In5AlSb6 [#25], neutral antisite In on the Sb sublattice (In_Sb) (site 3 of 4), 24-atom cell
functional: revPBE
computed gap between filled and empty levels: 0.000 eV

ordered Na0.5Li0.5S [#156], neutral vacant Li site (Va_Li) (site 3 of 4), 48-atom cell
functional: LDA
computed widest gap near the Fermi level: 0.782 eV
computed gap between filled and empty levels: 0.000 eV

NaLiAl2Si4O12 [#5]
functional: PBEsol
density: 3.219 g/cm³
mean distance to the nearest neighbour: 1.703 Å
lattice constant a: 9.465 Å
lattice constant b: 8.524 Å
lattice constant c: 5.248 Å
β of the conventional cell: 109.0 °

B11 TiCu(100) surface, 6.2 Å film
functional: PET-MAD-S 1.6 (machine-learned potential)
surface energy: 2.3 J/m²

ordered Sn0.375Si0.625 [#38], neutral vacant Si site (Va_Si) (site 1 of 4), 32-atom cell, Si-rich
functional: MACE-MPA-0 (machine-learned potential)
formation energy: 1.2 eV

copper [#225], neutral H in an interstitial position (H_i), 27-atom cell
functional: PBEsol
density of states within about 0.4 eV of the Fermi level: 0.284 states/eV per atom

Hf3SnO8 [#71], Hf-site Al (Al_Hf) (site 1 of 2), 1 in 6
functional: r²SCAN
substitution energy: 5.2 eV

molybdenum [#229], substitutional Cr (Cr_Mo), 1 in 32
functional: MACE-MPA-0 (machine-learned potential)
substitution energy: 0.3 eV

Cu6HfFeSb4 [#107]
functional: WC
density of states within about 0.4 eV of the Fermi level: 0.484 states/eV per atom
spin polarisation near the Fermi level: -27.75 %
largest spin moment on one atom: 2.893 μB

GaAl2PAs2(11-20) surface [#156], 5.9 Å film
functional: PBE
electron affinity: 4.8 eV

NaSnP(11-20) surface [#186], 5.9 Å film
functional: PBEsol
ionization energy: 3.9 eV

rock-salt PbTe [Fm-3m], (001) surface, 9.7 Å film
functional: HSE06
electron affinity: 3.5 eV
expt.: PbTe (Fm-3m): electron affinity = 4.6 eV

beta-Ti3Au [#223], neutral H in an interstitial position (H_i), 32-atom cell
functional: PBEsol
density of states within about 0.4 eV of the Fermi level: 1.008 states/eV per atom

α-gallium oxide
functional: LDA
mean electronic relative permittivity: 4.249
long-wavelength refractive index (mean over directions): 2.061
birefringence (extraordinary less ordinary index): -0.032
expt.: electronic permittivity = 3.69 (α, corundum); Ga2O3 (R-3c): refractive index = 2.01 (film, 269 nm, at 633 nm, spectroscopic ellipsometry)

WV3O8 [#25]
functional: PBEsol
density of states within about 0.4 eV of the Fermi level: 0.428 states/eV per atom
spin polarisation near the Fermi level: 23.10 %
largest spin moment on one atom: 1.320 μB

PtPdNi2Si4 [Pm], neutral Si-on-Pt antisite, 32-atom cell, from the pure elements
functional: r²SCAN+rVV10
remark: doubtful: it includes the strain energy of another functional's geometry
formation energy: 3.2 eV